{"compound": "Mo (molybdenum)", "space_group": "Im-3m", "system": "under biaxial strain of -0.8% in the (110) plane", "method": "WC", "density of states within about 0.2 eV of the Fermi level [states/eV per atom]": 0.634, "mean Fermi velocity [10⁵ m/s]": 7.864, "Drude plasma energy (mean over directions) [eV]": 8.716, "resistivity times mean free path, ρλ (mean over directions) [10⁻¹⁶ Ω m²]": 5.961, "measured": "Mo (Im-3m): product of resistivity and mean free path 6.2 10⁻¹⁶ Ω m² (film, 295 K, by Fuchs' model, Fuchs-Sondheimer fit of resistivity against thickness); unstrained Mo (Im-3m): plasma energy 7.5 eV"}
{"compound": "C11b Cr2Al", "space_group": "I4/mmm", "system": "-1% uniaxial strain along [100]", "method": "DFT (PBEsol)", "volume [Å³ per atom]": 12.2}
{"compound": "CsKRb₂Li₄Te₄", "space_group": "I4mm", "method": "HISS+SOC", "computed band gap [eV]": 3.11}
{"compound": "AlB2-type HfB2", "space_group": "P6/mmm", "system": "+1.5% uniaxial strain along [11-20]", "method": "HSE06 hybrid DFT", "volume [Å³ per atom]": 10.0, "measured": "unstrained HfB2 (P6/mmm): volume 9.90 Å³/atom (diffraction)"}
{"compound": "Pd₂Si₃", "space_group": "P6₃/mmc", "method": "r2SCAN meta-GGA", "volume [Å³ per atom]": 15.7}
{"compound": "ilmenite LN", "method": "PET-OMat-S (machine-learned potential)", "lowest optical phonon at the zone centre (negative if imaginary) [cm⁻¹]": 158.2}
{"compound": "HfRuC", "space_group": "P-62m", "method": "DFT (PBEsol)", "volume [Å³ per atom]": 12.2}
{"compound": "RbScZnCl₆", "space_group": "P312", "method": "DFT (PBEsol)", "highest zone-centre vibration of the computed cell [cm⁻¹]": 320.8}
{"compound": "Heusler FeCo₂Ga", "system": "under biaxial strain of +2.4% in the (001) plane", "method": "PET-OMat-S (machine-learned potential)", "energy relative to the unstrained cell [meV/atom]": 8.941, "mean in-plane stress, positive in tension [GPa]": 5.164}
{"compound": "LaPdGa₅", "space_group": "P4/mmm", "method": "PET-OMAD-S (machine-learned potential)", "elastic constant C44 [GPa]": 41.81, "Poisson's ratio (Hill average)": 0.285, "longitudinal speed of sound in a polycrystal [km/s]": 4.211, "transverse speed of sound in a polycrystal [km/s]": 2.309, "elastic Debye temperature [K]": 287.0}
{"compound": "BaAlGaSe₄", "space_group": "Ama2", "system": "under uniaxial strain of +1.5% in the [001] direction", "method": "r2SCAN meta-GGA", "energy relative to the unstrained cell [meV/atom]": 1.501, "uniaxial stress, positive in tension [GPa]": 1.099}
{"compound": "LiYI4", "space_group": "C2/m", "method": "HSE06+D3", "computed band gap [eV]": 3.23}
{"compound": "Sc₃HfCu₂", "space_group": "P4/mmm", "method": "SG4", "volume [Å³ per atom]": 18.6}
{"compound": "InScY4Sb6", "space_group": "Cm", "method": "DFT (PBEsol)", "shear modulus (Hill average) [GPa]": 7.62, "Young's modulus (Hill average) [GPa]": 21.65, "Poisson's ratio (Hill average)": 0.421, "longitudinal speed of sound in a polycrystal [km/s]": 3.333, "transverse speed of sound in a polycrystal [km/s]": 1.233, "elastic Debye temperature [K]": 128.1}
{"compound": "CdZn₂Te₃", "space_group": "Cc", "method": "DFT (PBEsol)", "hole mass (harmonic mean over directions) [m_e]": 0.169, "shear modulus (Hill average) [GPa]": 20.11, "Young's modulus (Hill average) [GPa]": 52.81, "Poisson's ratio (Hill average)": 0.313, "longitudinal speed of sound in a polycrystal [km/s]": 3.566}
{"compound": "ScAl3N4", "space_group": "Amm2", "method": "DFT (PBEsol)", "highest zone-centre vibration of the computed cell [cm⁻¹]": 793.0}
{"compound": "MgHg₄Se₂Te₃", "space_group": "R3m", "system": "lattice parameters set to CdHg₄Se₂Te₃ values", "method": "DFT (PBEsol)", "lowest optical phonon at the zone centre (negative if imaginary) [cm⁻¹]": 15.39}
{"compound": "SrLaYF₈", "space_group": "C2", "method": "M08-HX", "computed band gap [eV]": 11.71}
{"compound": "HfNb₅", "space_group": "Cmmm", "method": "PET-OMat-S (machine-learned potential)", "formation energy [eV per atom]": 0.04}
{"compound": "FeGa₂", "space_group": "Fddd", "method": "r2SCAN+rVV10", "volume [Å³ per atom]": 12.7}
{"compound": "Ti₂RuSi₂", "space_group": "C2/m", "method": "PET-MAD-S 1.6 (machine-learned potential)", "highest zone-centre vibration of the computed cell [cm⁻¹]": 477.6}
{"compound": "HgZn₇S₆Se₂", "space_group": "P3m1", "method": "DFT (PBEsol)", "electron effective mass [electron masses]": 0.14}
{"compound": "SrPbSO6", "space_group": "P312", "method": "r2SCAN meta-GGA", "volume [Å³ per atom]": 13.4}
{"compound": "KAuICl", "space_group": "R3m", "method": "r2SCAN meta-GGA", "formation energy [eV per atom]": -1.09}